Computed values

CuBS2 in I-42d, +2.25% biaxial strain in the (100) plane, other dimensions held by WC => calculated lowest direct bandgap 1.756 eV; vs observed: CuBS2 (I-42d): optical gap = 3.61 eV (at an unstated temperature, by diffuse reflectance, on a powder)
tetragonal Al4Ga3Sb7 in I-4m2 by DFT (PBEsol) => calculated lowest direct bandgap 0.647 eV
monoclinic ordered Zn0.5Hg0.5Se in Cm, +1% uniaxial strain along [001] by HSE06 hybrid DFT => calculated lowest direct bandgap 0.897 eV
tetragonal AlBN2 in P-4m2, at 10 GPa by HSE06 hybrid DFT => calculated lowest direct bandgap 4.436 eV
tetragonal ordered Al0.5In0.5O in I4mm, -1% uniaxial strain along [110] by DD-r2SCANH => calculated lowest direct bandgap 4.537 eV
triclinic CaF10HgIn2 in P-1 by DD-r2SCANH => calculated lowest direct bandgap 7.639 eV
monoclinic ordered AlAgSe1.5S0.5 in Cm, at 2 GPa by HSE06 hybrid DFT => calculated lowest direct bandgap 2.132 eV
trigonal CaF6LiY in P3 by HSE06 hybrid DFT => calculated lowest direct bandgap 10.32 eV, Hill shear modulus 39.44 GPa, E_VRH 101.7 GPa, c11 113.2 GPa, c12 53.57 GPa, c13 60.68 GPa
gamma-GaSe, +3% shear strain between [11-20] and [1-100] by r2SCAN+D3(BJ) => calculated lowest direct bandgap 1.453 eV; vs observed: unstrained GaSe (R3m): band gap = 2.0 eV
tetragonal GeO2 in I4/m by SOGGA => calculated lowest direct bandgap 2.961 eV; vs observed: GeO2 (rutile, P42/mnm): band gap = 4.68 eV (10 K, optical absorption)
orthorhombic Ag2S4SiSr in I222, on the lattice of BaAg2SiS4 by HSE06 hybrid DFT => calculated lowest direct bandgap 2.260 eV
rhombohedral ordered Mg0.6Hg0.4Se in R3m, on the lattice of Cd3Hg2Se5 by GW (G0W0@r2SCAN) => calculated lowest direct bandgap 1.206 eV
MgTiIrAl in F-43m, +1.6% biaxial strain in the (001) plane by DFT-LDA => calculated lowest direct bandgap 1.214 eV
rhombohedral ordered ZnSe0.25Te0.75 in R3m by HSE06 hybrid DFT => calculated lowest direct bandgap 1.631 eV
orthorhombic GeHfO8Si2 in Cmm2 by HSE06 hybrid DFT => calculated lowest direct bandgap 4.653 eV
monoclinic AsLaS2 in Cm by HSE06 hybrid DFT => calculated lowest direct bandgap 1.321 eV